PET-OMat-S (machine-learned potential) predicts that rhombohedral Cd$_{6}$HgTe$_{7}$ (R3m) has a volume of 36 Å³ per atom. rigid-ion Morse (force field) predicts that brookite TiO$_{2}$ (Pbca) (biaxial ε$_{∥}$ = -0.8%, (010) plane) has a volume of 11 Å³ per atom. When unstrained TiO2 (Pbca) is measured, the volume is 10.72 Å³/atom (diffraction). PET-OMAD-S+D3(BJ) (machine-learned potential) predicts that InAl2GaO6 (R3) has a volume of 10 Å³ per atom. PBEsol predicts that tetragonal MnIrGa$_{2}$ (P4/mmm) (under uniaxial strain of -0.5% in the [100] direction) has a volume of 13 Å³ per atom. PET-OMat-S (machine-learned potential) predicts that monoclinic Li$_{2}$TaNbO$_{6}$ (C2/m) (under uniaxial strain of -2.4% in the [100] direction) has a volume of 13 Å³ per atom. PET-OMat-S+D3(BJ) (machine-learned potential) predicts that trigonal Ag$_{2}$CeAs$_{2}$ (P-3m1) (biaxial ε$_{∥}$ = -1%, (10-10) plane) has a volume of 21 Å³ per atom. r2SCAN predicts that trigonal S (P3$_{2}$21) has a volume of 27 Å³ per atom. As measured, S (Fddd) has a volume of 25.52 Å³/atom (diffraction). rev-vdW-DF2 predicts that monoclinic HfPtS$_{2}$Se$_{2}$ (P2/m) has a volume of 22 Å³ per atom. PBE predicts that LaAlRu (Imma) (+0.75% biaxial strain in the (001) plane) has a volume of 20 Å³ per atom. MACE-MPA-0 (machine-learned potential) gives trigonal KPtS$_{6}$I (P312) (biaxial ε$_{∥}$ = +0.75%, (10-10) plane) a volume of 30 Å³ per atom. GFN1-xTB (tight binding) predicts that rhombohedral GaAlP$_{2}$ (R3m) (under uniaxial strain of +3% in the [1-100] direction) has a volume of 22 Å³ per atom. PBEsol gives hexagonal PbSe (P6$_{3}$/mmc) a volume of 35 Å³ per atom. In the lab, PbSe (Fm-3m) shows a volume of 28.67 Å³/atom (298 K, diffraction). SevenNet-0 (machine-learned potential) predicts that W2GeSiO8 (C2/m) has a volume of 10 Å³ per atom. PET-OMAD-S (machine-learned potential) predicts that RuNiGaAl (P4mm) (-3% biaxial strain in the (001) plane) has a volume of 12 Å³ per atom. LAK predicts that tetragonal YScN$_{2}$ (P4/mmm) has a volume of 13 Å³ per atom. PBE+D3(BJ) gives monoclinic GaNbSe$_{4}$ (P2/m) a volume of 22 Å³ per atom.